According to TPSS, CsReCl₆ in R3̄m, #166 (at 3 GPa) has a density of states within about 0.2 eV of the Fermi level of 0.523 states/eV per atom, a spin polarisation near the Fermi level of 99.73 % and a largest spin moment on one atom of 1.530 μB.
According to HSE12, PdTeO₃ in P2₁/m, #11 (+2% biaxial strain in the (001) plane) has a calculated smallest direct gap of 3.174 eV and a median energy of the optical transitions of 7.810 eV.
At the sX-LDA level, Ca₃GeSe₄ in P4/mmm, #123 shows a calculated band gap of 1.26 eV.
According to PBEsol, Hf₆SnBi₂ in P6̄2m, #189 (P-62m order with 42% unlike pairs) (remark: doubtful: a label or description may not fit the structure that was computed) has an energy relative to the P-62m order with 50% unlike pairs of 28.73 meV/atom.
According to r²SCAN, Ba4AgAuO6 in Cmcm (at 20 GPa) has a volume of 15.3 Å³/atom.
Measurements on Ag (Fm-3m) find a volume of 17.05 Å³/atom (293 K, diffraction). According to PBEsol, Ag in Fm-3m has a volume of 16.6 Å³/atom.
At the r²SCAN level, Zr₃Rh in Pm3̄n, #223 (on the lattice of Nb3Rh) shows a density of states within about 0.2 eV of the Fermi level of 0.987 states/eV per atom, a shear modulus (Hill average) of 28.52 GPa, a Young's modulus (Hill average) of 82.14 GPa, an elastic constant C11 of 322.4 GPa, an elastic constant C12 of 179.7 GPa and an elastic constant C44 of 13.72 GPa.
According to MS-B86bl, ErSeBr in Pmmn (remark: not the ground state) has a net moment of 1.00 μB/atom.